## ZnHfN$_2$ (space group I$\bar{4}$2d)
r²SCAN+D3(BJ) results
volume: 13 Å³/atom

## RbAgPo (space group P4/nmm)
LDA results
volume: 32 Å³/atom

## NiPdAgIn (space group Pmmm)
rMS-RPBEl results
volume: 16 Å³/atom

## MgIn$_2$ (space group P$\bar{6}$2m)
LDA results
volume: 23 Å³/atom

## ordered Ta$_{0.5}$Nb$_{0.5}$C (space group P$\bar{6}$m2)
MACE-MPA-0 (machine-learned potential) results
volume: 13 Å³/atom

## Ta$_2$NbW$_5$ (space group Pmm2)
PET-OMAD-S (machine-learned potential) results
volume: 17 Å³/atom

## Ti2W3 (space group R-3m)
r²SCAN+SOC results
volume: 16 Å³/atom

## Pb$_3$Zn$_3$Te$_4$Se$_2$ (space group P1)
r²SCAN+rVV10 results
volume: 32 Å³/atom

## 9R-ZnS
r2SCAN results
volume: 20 Å³/atom
experiment: ZnS (P63mc): volume 19.81 Å³/atom (diffraction)

## MoPt2 (space group Immm), -1% uniaxial strain along [010]
HSEsol+SOC results
volume: 15 Å³/atom
experiment: unstrained MoPt2 (Immm): volume 15.06 Å³/atom (diffraction)

## VNb$_2$TaC$_4$ (space group Pmmm)
PBEsol results
volume: 11 Å³/atom

## Sr$_2$PdPtAs$_2$ (space group Pc)
SOGGA results
volume: 22 Å³/atom